According to GFN1-xTB (tight binding), NbMoS3Se (space group P3m1, trigonal) (-1% uniaxial strain along [1-100]) has a V/N of 17 Å³ per atom.

At the Stillinger-Weber (force field) level, ordered ZnSe0.5Te0.5 (space group Pm, monoclinic) (-1.5% biaxial strain in the (001) plane) shows a V/N of 25 Å³ per atom.

According to GFN1-xTB (tight binding), Pd (palladium) (space group Fm-3m, cubic) has a V/N of 16 Å³ per atom. Experiment gives it a volume of 14.75 Å³/atom (diffraction).

According to MACE-MPA-0 (machine-learned potential), ordered Ta1.5Nb1.5VN4 (space group P3m1, trigonal) has a V/N of 10 Å³ per atom.